* NaHgAs in P63/mmc: r2SCAN enthalpy of formation -0.33 eV/atom
* SiP in P63/mmc: r2SCAN+rVV10 enthalpy of formation -0.17 eV/atom; vs measured: SiP (Cmc21): formation enthalpy = -62 kJ/mol (298 K, relative to white phosphorus)
* SnBa2Te3 in Imm2: r2SCAN+rVV10 enthalpy of formation -1.45 eV/atom
* NiZr3 in Pm-3n: r2SCAN enthalpy of formation -0.03 eV/atom
* AlPrO3 in R-3c: PBE enthalpy of formation -3.20 eV/atom
* Tl2Cs3Cl5 in P-1: r2SCAN+rVV10 enthalpy of formation -1.87 eV/atom
* YLiTe2 in Fd-3m: r2SCAN enthalpy of formation -1.54 eV/atom
* Au3SbS3 in R3c: r2SCAN enthalpy of formation -0.18 eV/atom
* Cu6Ni16Si7 in Fm-3m, non-spin-polarized: r2SCAN enthalpy of formation -0.33 eV/atom
* NaInCr2O8·2H2O in C2/m: r2SCAN enthalpy of formation -1.61 eV/atom
* In8RhSc2 in P4/mmm: r2SCAN enthalpy of formation -0.44 eV/atom
* NbCsBr3 in P63/mmc: PBE enthalpy of formation -1.13 eV/atom
* NbI4 in Cc: r2SCAN+rVV10 enthalpy of formation -0.53 eV/atom; vs measured: NbI4 (Cmc21): formation enthalpy = -260 kJ/mol
* Ga2ZnCuNiGd in Cmcm: r2SCAN+rVV10 enthalpy of formation -0.38 eV/atom
* LaCoO3 in P-1: r2SCAN+U enthalpy of formation -2.55 eV/atom; vs measured: LaCoO3 (R-3c): formation enthalpy = -1232 kJ/mol (powder, 298.15 K, acid solution calorimetry)
* Hf2CS MAX phase: r2SCAN enthalpy of formation -1.49 eV/atom
* double perovskite Cs2AgInBr6 in Fm-3m: r2SCAN enthalpy of formation -1.38 eV/atom
* AgTl3Te2 in P21/m: r2SCAN+rVV10 enthalpy of formation -0.29 eV/atom; vs measured: AgTl3Te2 (P21/c): formation enthalpy = -149 kJ/mol (at 298 K, by electromotive force measurements)
* chalcopyrite MgGeAs2: r2SCAN+rVV10 enthalpy of formation -0.34 eV/atom
* CaLi2Ge in F-43m: r2SCAN enthalpy of formation -0.43 eV/atom
* PdOsBaAs2 in I4/mmm: PBE enthalpy of formation -0.55 eV/atom
* Au3K4F13 in C2/m: r2SCAN enthalpy of formation -2.02 eV/atom
* CaN in C2/m: r2SCAN enthalpy of formation -0.86 eV/atom
* alpha-KNO3: r2SCAN enthalpy of formation -1.06 eV/atom; vs measured: formation enthalpy = -492.5 kJ/mol, or -1.021 eV/atom (298 K)
* CmBO3 in P-1: r2SCAN enthalpy of formation -3.17 eV/atom
* PdVO7S in P21: r2SCAN+rVV10 enthalpy of formation -1.48 eV/atom
* Zn3Co in Pm-3m: r2SCAN enthalpy of formation -0.02 eV/atom
* MoK3F6 in Fm-3m: r2SCAN+U enthalpy of formation -2.95 eV/atom
* Mn4AsBr5 in I-4: r2SCAN+U+rVV10 enthalpy of formation -0.88 eV/atom
* AlCu2ScLi2 in P3m1: PBE enthalpy of formation -0.25 eV/atom
* TiGe2O6 in C2: PBE enthalpy of formation -2.06 eV/atom
* SnCs4SeCl4 in P-1: r2SCAN+rVV10 enthalpy of formation -1.91 eV/atom